Calculated properties

Task: estimate the HISS result for a neutral Ru vacancy (next to 6 Ru, 7 Sc and 1 Ti) in Sc5TiRu6 (Cmmm) (36-atom cell).
Answer: density of states within about 0.4 eV of the Fermi level 0.444 states/eV per atom

Q: What does LDA (VWN) give for In₂AlPAs₂ (Pm)?
A: The computed band gap is 0.2 eV.

Task: estimate the PBEsol result for Y₃GeTe₂ (P3̄m1).
Answer: elastic constant C33 94.23 GPa, elastic constant C44 55.66 GPa, Poisson's ratio (Hill average) 0.254, longitudinal speed of sound in a polycrystal 4.404 km/s, transverse speed of sound in a polycrystal 2.529 km/s and elastic Debye temperature 278.5 K

Task: estimate the HSE06 result for YNbO₄ (I4₁/amd).
Answer: computed band gap 5.8 eV
As measured, YNbO4 (C2/c) has an optical gap of 4.4 eV (at an unstated temperature, from Tauc plots of transmittance, on a single crystal).

Q: What does LDA give for In substituting for Au in Y2Rh3Au (R-3m) (1 in 4) (remark: doubtful: it includes the strain energy of another functional's geometry)?
A: The substitution energy is 0.2 eV.

Q: What does r2SCAN give for the ScRhCoIn(110) surface (F4̄3m) (8.8 Å thick film)?
A: The computed band gap is 0.0 eV.

Task: estimate the r2SCAN result for a neutral Sr vacancy defect (site 2 of 2) in Sr₂CuSi (R3m) (28-site supercell).
Answer: mean outward shift of the defect site's first shell of neighbours 0.002 Å and largest shift of a host atom 0.069 Å

Task: estimate the PBEsol result for the In₃GaAl₂N₆(100) surface (C2) (14.9 Å thick film).
Answer: electron affinity 4.5 eV

Q: What does MS0 give for the Ca₃Pd₂Au₇(100) surface (C2/m) (9.0 Å thick film) (remark: doubtful: it includes the strain energy of another functional's geometry)?
A: The surface energy is 1.0 J/m².

Task: estimate the r2SCAN result for a (010) slab of W₄B₃ (thickness ~8 Å, Cr replacing the outermost W atoms) (remark: doubtful).
Answer: work function 4.5 eV

Task: estimate the PBEsol result for a neutral Si vacancy (site 1 of 2) in SnSi3O8 (C2) (24-atom cell, from the pure elements).
Answer: formation energy 16.0 eV

Task: estimate the HSE06 result for the MnPt₂Al(110) surface (P4/mmm) (16.1 Å thick film) (remark: not the ground state; doubtful: it includes the strain energy of another functional's geometry).
Answer: surface energy 1.6 J/m²

Q: What does PET-OMat-S (machine-learned potential) give for Cs4Mg2SnSi (Amm2)?
A: The transverse speed of sound in a polycrystal is 1.154 km/s and the elastic Debye temperature is 107.5 K.

Q: What does PBE0-1/3 give for Ca2ScIn3O8 (Cm)?
A: The volume is 12 Å³ per atom.

Q: What does rev-vdW-DF2 give for a sheet of PdNb2S3Se3 (Cm) (2 layers) (remark: doubtful)?
A: The work function is 5.4 eV.

Q: What does PBEsol give for Al₄SbTe₃ (I4/mmm)?
A: The formation energy is -0.2 eV per atom.